At the DFT (r2SCAN) level, RbHo2Cu3S5 (Cmcm) shows a cell volume per atom of 20.3 Å³ per atom. When it is measured, the volume is 20.47 Å³/atom (153 K, diffraction).
According to DFT (r2SCAN), CuBC4N4 (P-43m) has an ε_∞ of 3.12, an ionic permittivity of 0.18, an optical refractive index of 1.77, an optical birefringence of 0.000, a sub-gap reflectivity R of 0.077 and an α_e of 15.4 Å³ per formula unit.
At the r2SCAN+rVV10 level, Sr5Sb3 (#193) shows a vibrational free energy at 50 K of 16 meV per atom, a vibrational free energy at 100 K of 9 meV per atom, a vibrational free energy at 200 K of -22 meV per atom, a vibrational free energy at 298 K of -64 meV per atom, a vibrational free energy at 600 K of -239 meV per atom and a vibrational free energy at 1000 K of -531 meV per atom.
According to r2SCAN+U, manganese tetraborate (MnB4O7) (#63) has a Mn root mean square displacement (1D RMSD) at 298 K of 0.067 angstrom, a B root mean square displacement (1D RMSD) at 298 K of 0.059 angstrom and an O root mean square displacement (1D RMSD) at 298 K of 0.061 angstrom.
At the r2SCAN+SOC level, holes in TeSe3O9 (#9) (remark: The holes are so heavy that they may hop rather than move in bands, which the calculation assumes) shows a thermoelectric power at 900 K and a carrier density of 1e+18 cm⁻³ of 815 uV/K, a thermoelectric power at 900 K and a carrier density of 1e+19 cm⁻³ of 617 uV/K, a thermoelectric power at 900 K and a carrier density of 1e+20 cm⁻³ of 418 uV/K and a thermoelectric power at 900 K and a carrier density of 1e+21 cm⁻³ of 218 uV/K.
According to DFT (r2SCAN), ZnAg2BaF8 (#2) (300 K) has a median speed of the phonons responsible for heat conduction along the hardest heat-flow direction of 1.1 km/s and a median heat-carrier lifetime in the least thermally conductive direction of 7.0 ps.
According to r2SCAN+SOC, electrons in Ta3S2 (Aem2) (remark: The undoped crystal's own electrons and holes change the coefficient by 10 μV/K or more up to 10²⁰ per cm³ at 300 K, up to 10²⁰ at 600 K and up to 10²¹ at 900 K, and the second set's often at heavier doping and lower temperature too. Those values, of which some even have their sign reversed, hang on the overlap, and on giving electrons and holes the same relaxation time. r2SCAN can close a real gap. HSE06 gives these bands no gap) has a maximum power factor divided by relaxation time at room temperature of 3.1 ×10¹⁰ W/(m K² s), a maximum power factor divided by relaxation time at 600 K of 4.3 ×10¹⁰ W/(m K² s) and a maximum power factor divided by relaxation time at 900 K of 5.6 ×10¹⁰ W/(m K² s).
At the DFT (r2SCAN) level, Gd3WO9B (#173) (300 K) shows a median heat-carrier MFP of 27 nm, a median group velocity of heat-carrying phonons of 2.5 km/s and a median phonon lifetime (heat-carrying modes) of 8.7 ps.
At the DFT (r2SCAN) level, TaScCa2O6 (#11) (300 K) shows a lattice contribution to the thermal conductivity of 4.2 W/mK, a lattice contribution to thermal conductivity in the isotopically pure limit of 4.2 W/mK, a κ_L at 100 nm grain size of 3.3 W/mK, a phonon thermal diffusivity of 1.6 mm²/s, a constant-volume heat capacity of 2.67 MJ/(m³ K) and a heat-capacity-weighted anharmonic phonon linewidth as a percentage of frequency of 2.3.
At the r2SCAN+SOC level, holes in samarium trihydride (SmH3) (#165) (remark: The undoped crystal's own electrons and holes change the coefficient by 10 μV/K or more up to 10¹⁸ per cm³ at 300 K, up to 10¹⁹ at 600 K and up to 10¹⁹ at 900 K, and the second set's often at heavier doping and lower temperature too. Those values hang on the gap, and on giving electrons and holes the same relaxation time. r2SCAN usually makes a gap too narrow. In the DFT code and without spin-orbit coupling, HSE06 gives these bands a gap of 0.43 eV) shows a thermoelectric power at 900 K and a carrier density of 1e+18 cm⁻³ of 34 uV/K, a thermoelectric power at 900 K and a carrier density of 1e+19 cm⁻³ of 104 uV/K and a thermoelectric power at 900 K and a carrier density of 1e+20 cm⁻³ of 126 uV/K.
According to r2SCAN+rVV10 and r2SCAN, defect chalcopyrite ZnGa2Te4 (I-4) (remark: signs depend on the cell's orientation) has a piezoelectric charge constant (d14) of 1.4 pC/N, a piezoelectric charge constant (d15) of 1.2 pC/N, a piezoelectric charge constant (d31) of 0.8 pC/N and a piezoelectric charge constant (d36) of 2.0 pC/N.
According to r2SCAN+SOC, electrons in AgLaO2 (#166) has a thermoelectric power at 600 K and a carrier density of 1e+18 cm⁻³ of -621 uV/K, a thermoelectric power at 600 K and a carrier density of 1e+19 cm⁻³ of -425 uV/K, a thermoelectric power at 600 K and a carrier density of 1e+20 cm⁻³ of -247 uV/K and a thermoelectric power at 600 K and a carrier density of 1e+21 cm⁻³ of -117 uV/K.
At the DFT (r2SCAN) level, AgBF5 (#85) shows a convex hull distance ΔE_hull of 0.0 meV per atom, an energy of cohesion of 4.25 eV/atom and a mass density of 4.01 g/cm^3.
According to DFT (r2SCAN), CaGe4O9 (C2) (remark: signs depend on the cell's orientation) has a piezoelectric matrix element e34 (stress-charge form) of -0.43 C/m2 and a piezoelectric matrix element e36 (stress-charge form) of -0.14 C/m2.
At the PBEsol+U level, CrVO4-type iron phosphate shows a highest polar LO phonon frequency of 1138 cm-1.
At the DFT (r2SCAN) level, AlPt2 (#62) (300 K) shows a median heat-carrier MFP of 13 nm, a median group velocity of heat-carrying phonons of 1.8 km/s and a median phonon lifetime (heat-carrying modes) of 6.8 ps.
At the DFT (r2SCAN) level, beta-ZnPrPO (#166) shows a praseodymium phonon band centre of 137 cm-1, a zinc phonon band centre of 137 cm-1, a phosphorus phonon band centre of 272 cm-1 and an oxygen phonon band centre of 376 cm-1.
At the DFT (r2SCAN) level, NaTiO5As (#14) shows an average self-force constant of Na of 47 N/m, an average self-force constant of Ti of 371 N/m, an average self-force constant of As of 774 N/m and an average self-force constant of O of 260 N/m.
At the r2SCAN+U level, NiMgLa2O6 (#148) (600 K) shows an ω at 50% κ_ph accumulation (100 nm grains) of 109 cm-1 and an ω at 90% κ_ph accumulation (100 nm grains) of 426 cm-1.
According to HSE06+SOC, electrons in Hg2GeSe4 (#82) has a thermoelectric power at 900 K and a carrier density of 1e+18 cm⁻³ of -370 uV/K, a thermoelectric power at 900 K and a carrier density of 1e+19 cm⁻³ of -187 uV/K and a thermoelectric power at 900 K and a carrier density of 1e+20 cm⁻³ of -71 uV/K.
At the HSE06+SOC level, electrons in In3CuP2Te2 (#115) shows a thermoelectric power at 600 K and a carrier density of 1e+18 cm⁻³ of -272 uV/K, a thermoelectric power at 600 K and a carrier density of 1e+19 cm⁻³ of -115 uV/K and a thermoelectric power at 600 K and a carrier density of 1e+20 cm⁻³ of -80 uV/K.
At the DFT (r2SCAN) level, La2MgO2Se2 (P-4m2) shows an average self-force constant of La of 189 N/m, an average self-force constant of Mg of 88 N/m, an average self-force constant of O of 143 N/m and an average self-force constant of Se of 79 N/m.
At the r2SCAN+SOC level, electrons in Cd(CH4N2S)2(SCN)2·2H2O (P-1) shows a thermoelectric power at 900 K and a carrier density of 1e+18 cm⁻³ of -737 uV/K, a thermoelectric power at 900 K and a carrier density of 1e+19 cm⁻³ of -539 uV/K, a thermoelectric power at 900 K and a carrier density of 1e+20 cm⁻³ of -340 uV/K and a thermoelectric power at 900 K and a carrier density of 1e+21 cm⁻³ of -134 uV/K.
According to DFT (r2SCAN), calcium ferrite-type CaAl2O4 has a calcium phonon band centre of 277 cm-1, an aluminum phonon band centre of 413 cm-1 and an oxygen phonon band centre of 496 cm-1.
According to DFT (r2SCAN), SnLaF7 (#14) (300 K) has a lattice contribution to the thermal conductivity along a within one grain of size 100 nm of 1.3 W/mK, a lattice thermal conductivity along the b axis within a single 100 nm grain of 1.5 W/mK and a c-axis κ_ph within one 100 nm crystallite of 1.5 W/mK.
According to DFT (r2SCAN), PaGaBaO5 (#15) (remark: has imaginary modes; without LO-TO splitting) has a highest optical phonon frequency at Γ of 784 cm-1.
At the r2SCAN+U level, ULi2Br6 (#12) shows a mass-specific isochoric heat capacity at 298 K of 0.296 kJ/(kg K).
According to DFT (r2SCAN), MoSi2-type Al2Os (600 K) has an ω at 50% κ_ph accumulation (100 nm grains) of 119 cm-1 and an ω at 90% κ_ph accumulation (100 nm grains) of 339 cm-1.
At the DFT (r2SCAN) level, thortveitite-type indium germanate shows a wavenumber of the most intense Raman band of 822 cm-1, an area fraction of the most intense Raman line in per cent of 17, a Raman scattering efficiency S of the strongest mode of 38 ×10⁻⁹ per cm per sr, a total Raman scattering efficiency of 220 ×10⁻⁹ per cm per sr and a mean ε_∞ of 3.59.
According to r2SCAN+SOC, electrons in lithium rubidium sulfate (RbLiSO4) (#14) has a thermoelectric power at 600 K and a carrier density of 1e+18 cm⁻³ of -512 uV/K, a thermoelectric power at 600 K and a carrier density of 1e+19 cm⁻³ of -316 uV/K and a thermoelectric power at 600 K and a carrier density of 1e+20 cm⁻³ of -138 uV/K.
At the DFT (r2SCAN) level, olivine Mn2GeS4 (600 K) shows a cubic anharmonicity of the forces at classical thermal amplitudes as a percentage of the harmonic term of 27, a percentage contribution of four-phonon processes to the scattering of heat-carrying phonons of 15 and a Wigner coherence term as a percentage of total κ_L of 27.
According to HSE06+SOC, holes in MgCa4S5 (#71) has a thermoelectric power at room temperature and a carrier density of 1e+18 cm⁻³ of 512 uV/K, a thermoelectric power at room temperature and a carrier density of 1e+19 cm⁻³ of 319 uV/K, a thermoelectric power at room temperature and a carrier density of 1e+20 cm⁻³ of 154 uV/K and a thermoelectric power at room temperature and a carrier density of 1e+21 cm⁻³ of 53 uV/K.